Cu2SnSiP4 (space group I-4, #82); GGA-PBEsol; heat of formation: -0.08 eV atom⁻¹
BrI (space group P63/mmc, #194); rev-vdW-DF2; volume: 47.7 Å³/atom
NbMo3S7Se (space group P3m1, #156); r²SCAN (remark: doubtful: it includes the strain energy of another functional's geometry); heat of formation: -1.01 eV atom⁻¹
Heusler MnCo2Sn, +2% uniaxial strain parallel to [110]; r²SCAN; computed band-gap energy: 0.00 eV
TaCu2Al5 (space group I4/mmm); HISS; computed band-gap energy: 0.00 eV
Pb4GeS2Se3 (space group R-3m, #166); PBE0; volume: 26.8 Å³/atom
Mg2CdHgTe4 (space group I-4, #82), (001) plane strained biaxially by -3%; HSE; average electron effective mass: 0.14 m0
NaPbCoH6 (space group F-43m, #216); vdW-DF-C09; average electron effective mass: 0.57 m0
RbYbBr3 (space group Pm-3m, #221); HSE; B0: 23 GPa
Rb4BeAsP (space group Cm, #8); r2SCAN+D3(BJ)-ATM (remark: doubtful: it includes the strain energy of another functional's geometry); ΔE relative to the R3m configuration: -0.510 meV/atom
ZnHg4Se2Te3 (space group I-4m2, #119), with the lattice vectors of CdHg4Se2Te3; SG4; B0: 38 GPa
Ta2W3Mo2 (space group R-3m, #166), (0001) plane strained biaxially by -1%; r2SCAN+SOC; D(E) averaged from about 0.2 eV below to about 0.2 eV above EF: 0.357 states/eV per atom
C2H6N10O2 (space group P-1, #2); GLLB-SC (remark: doubtful); average electron effective mass: 3.13 m0
Sc4SnSb2Se (space group I-42m, #121); MACE-MPA-0 (machine-learned potential); volume: 34.4 Å³/atom
Mn2Fe4SiGe (space group P4/mmm); GGA-PBEsol; volume: 10.8 Å³/atom
La2Co2PbGe3Si2 (space group C2, #5); GGA-PBEsol; volume: 18.7 Å³/atom
LiTePSe (space group R3m, #160); GGA-PBEsol; heat of formation: -0.21 eV atom⁻¹
TiZrS2Se2 (space group C2/m, #12); rev-vdW-DF2; volume: 22.2 Å³/atom
IrSnTe4 (space group P2/m, #10), ordered P2/m structure with 67% unlike-atom pairs; GGA-PBEsol; D(E) averaged from about 0.4 eV below to about 0.4 eV above EF: 0.357 states/eV per atom; ΔE relative to the C2/m configuration: -21.47 meV/atom
HgCd4S5 (space group I-4); PET-OMat-S+D3(BJ) (machine-learned potential); volume: 25.3 Å³/atom
Pt3Ni4Ge4 (space group P3m1, #156); r²SCAN; volume: 14.2 Å³/atom
A15 Mo3Sn; SOGGA; heat of formation: -0.03 eV atom⁻¹
Li7Ni3 (space group C2/m, #12); GGA-PBEsol; volume: 12.6 Å³/atom
tetragonal CHN; rVV10; average electron effective mass: 1.03 m0
Cs2NaNF6 (space group Fm-3m, #225); r²SCAN; average electron effective mass: 1.64 m0
Hf4Si2CP (space group P-3m1, #164); SOGGA; D(E) averaged from about 0.2 eV below to about 0.2 eV above EF: 0.404 states/eV per atom
AlH3 (space group R-3c), at 20 GPa; GGA-PBEsol; computed smallest direct gap: 3.401 eV [experiment: AlH3 (R-3c) at ambient pressure: optical gap = 3.72 eV (powder, UV-vis diffuse reflectance absorption edge)]
Zr2FeAs2 (space group P63/mmc); r²SCAN; volume: 17.3 Å³/atom
Ag2NiCuAl6 (space group Amm2), on the lattice of Ru2NiCuAl6; r²SCAN; computed band-gap energy: 0.00 eV
NbFe2Al (space group P4/mmm); HSE; B0: 216 GPa
NaSr3Ta2O9 (space group P-3m1); MACE-MPA-0 (machine-learned potential); heat of formation: -2.89 eV atom⁻¹
Zr2TiVS8 (space group P-3m1, #164); rev-vdW-DF2 (remark: without LO-TO splitting); ω_max(Γ): 367 cm-1